Within PBEsol, mercury(II) sulfate (F$\bar{4}$3m, #216) (external pressure of 2 GPa) is found to have an electron effective mass of 0.45 m0.
Ni$_2$PtCo (P4mm, #99) was studied in MACE-MPA-0 (machine-learned potential), where its isotropic shear modulus μ (Hill approximation) equals 99.24 GPa, its Young's modulus (Voigt–Reuss–Hill average) equals 258.7 GPa, its elastic modulus C$_{11}$ equals 376.1 GPa, its elastic modulus C$_{12}$ equals 107.8 GPa, its elastic modulus C$_{13}$ equals 179.5 GPa and its elastic modulus C$_{33}$ equals 290.2 GPa.
Al$_2$ScGa$_3$N$_6$ (P31m, #157) (+1% biaxial strain in (0001), no Poisson relaxation) was studied in SCAN, where its electron effective mass equals 0.23 m0.
Within PET-OMat-S (machine-learned potential), HgMnTe$_2$ (R3m, #160) (remark: not the ground state) is found to have a formation energy per atom of -0.1 eV/atom.
MoRuNb (P3m1, #156) was studied in MACE-MPA-0 (machine-learned potential), where its atomic volume equals 16 A^3/atom.
Within LAK, Cd$_2$Mg$_2$Se$_3$Te (Cm, #8) (+2.4% equibiaxial strain in (001)) is found to have a computed energy band gap of 1.7 eV.
Within PBE+D3(BJ), YKF$_2$I$_2$ (R3m, #160) (remark: without LO-TO splitting) is found to have a highest optical phonon frequency at Γ of 500 cm-1.
Within PBEsol, rock-salt muriate of potash (Fm$\bar{3}$m, #225) (-1.2% equibiaxial strain in (001)) is found to have a ΔE vs. the undeformed cell of 1.240 meV atom⁻¹ and an avg. in-plane stress (+ = tension) of -0.596 GPa.
TaNbC (P3m1) was studied in PET-OMAD-S (machine-learned potential), where its atomic volume equals 14 A^3/atom.
VTiGe$_4$ (F222, #22) (-0.8% equibiaxial strain in (001)) was studied in r2SCAN, where its computed energy band gap equals 0.0 eV.
Within r2SCAN, RuGe$_2$ (Cmce, #64) (-1% equibiaxial strain in (001)) is found to have a computed energy band gap of 0.0 eV.
berlinite aluminum orthophosphate (P3$_1$21, #152) (+1% equibiaxial strain in (0001)) was studied in LDA, where its computed energy band gap equals 5.2 eV. Experiment gives unstrained AlPO4 (phase not stated) an optical gap of 8.1 eV.
Within PBEsol, BeCuPI (Pmm2, #25) (external pressure of 1 GPa) is found to have an atomic volume of 20 A^3/atom.
PtPdCo (P3m1, #156) was studied in PBE, where its magnetization M equals 0.9 μB/atom.
Within PBE+D3(BJ), lithium metagermanate (Cmc2$_1$, #36) (+0.5% equibiaxial strain in (010)) is found to have a computed energy band gap of 3.6 eV. When unstrained Li2GeO3 (Cmc21) is measured, the optical gap is 6.0 eV.
Within MACE-MPA-0 (machine-learned potential), Al$_5$GaPAs$_5$ (Cm, #8) is found to have an atomic volume of 23 A^3/atom.
anatase TiO2 (I41/amd) (at 6 GPa) was studied in HSE06, where its computed energy band gap equals 3.5 eV. Experiment gives TiO2 (anatase, I41/amd) at ambient pressure a band gap of 3.2 eV (bulk).
PbTiSr$_2$O$_6$ (Fm$\bar{3}$m, #225) was studied in SevenNet-0 (machine-learned potential), where its formation energy per atom equals -2.4 eV/atom.
Within PBE, RuZrMo4N6 (P3m1) is found to have an atomic volume of 10 A^3/atom.
magnesium germanium nitride (R$\bar{3}$m, #166) was studied in PBE, where its a-axis length equals 2.992 Å, its c-axis lattice parameter equals 15.03 Å, its crystallographic density D$_x$ equals 5.341 g/cm³ and its nearest-neighbor distance averaged over all atoms equals 2.098 Å. Measurements on MgGeN2 (Pna21) find a density of 4.41 g/cm³ (X-ray density, X-ray powder diffraction).
Ga$_4$Mn (Im$\bar{3}$m, #229) (uniaxially strained by -3% along [110]) was studied in MS2, where its atomic volume equals 17 A^3/atom.
Within HSE06@PBE, Ga3AlN4 (P3m1) (+3% biaxial strain in the (0001) plane) is found to have a computed energy band gap of 3.2 eV. Measurements on Al0.25Ga0.75N (alloy) find an optical gap of 4.2 eV (film, nanostructure, 10 K, approximate absorption edge, waveguide layer in GaN quantum dot heterostructure, photoluminescence excitation).
Zn$_3$MgO$_4$ (P3m1, #156) (+2.4% biaxial strain in (11$\bar{2}$0), no Poisson relaxation) was studied in optB88-vdW, where its ΔE vs. the undeformed cell equals 11.93 meV atom⁻¹ and its avg. in-plane stress (+ = tension) equals 6.079 GPa.
Within RPBE, a sheet of VTe2 (on the lattice of CrTe2) is found to have a magnetization M of 0.0 μB/atom.